At the PBEsol+D3(BJ) level, CdPbSSe (space group No. 156) (same cell size and shape as CdHgSSe) shows a theoretical E_g of 0.3 eV. According to rSCAN, CaAuF5 (space group P-1) (+1% biaxial strain in the (001) plane) has a theoretical E_g of 2.9 eV. At the LAK level, Ta6C5 (space group C2/m) shows a theoretical E_g of 0.0 eV. According to r2SCAN, OsO2 (space group P42/mnm) (+3.6% shear strain between [110] and [001]) has a theoretical E_g of 0.0 eV. Experiment gives AgAlSe2 (chalcopyrite, I-42d) a band gap of 2.55 eV. According to evGW0@r2SCAN, silver aluminium selenide (AgAlSe2) (space group No. 166) has a theoretical E_g of 2.2 eV. At the HSE12s level, GaAl3N3As (space group No. 156) shows a theoretical E_g of 0.0 eV. At the HSE06@PBE level, Ag2ZnSnS4 (space group I-42m) shows a theoretical E_g of 1.2 eV. According to MS0, SrScAgTe3 (space group No. 63) has a theoretical E_g of 0.7 eV. At the HSE12+SOC level, MgZn5S4Se2 (space group No. 156) (same cell size and shape as CdZn5S4Se2) shows a theoretical E_g of 2.9 eV. According to HLE17, Bi2Sb2SeTe5 (space group C2/m) has a theoretical E_g of 0.5 eV. According to HSE06, Li2BaCaSbAs (space group No. 12) has a theoretical E_g of 1.0 eV. Measurements on CuAlTe2 (I-42d) find a band gap of 2.06 eV. At the LDA (VWN) level, CuAlTe2 (space group R3m) shows a theoretical E_g of 0.0 eV. At the evGW@r2SCAN level, SbSO3F (space group No. 11) shows a theoretical E_g of 6.4 eV. According to HISS+SOC, BaIn2TeSe3 (space group No. 5) ((100) plane strained biaxially by -2%) has a theoretical E_g of 2.5 eV. At the HSE06 level, MgCdSe2 (space group No. 7) shows a theoretical E_g of 2.2 eV. According to r2SCAN, In2Ga3P4Sb (space group No. 160) ((0001) plane strained biaxially by +1.6%) has a theoretical E_g of 0.0 eV.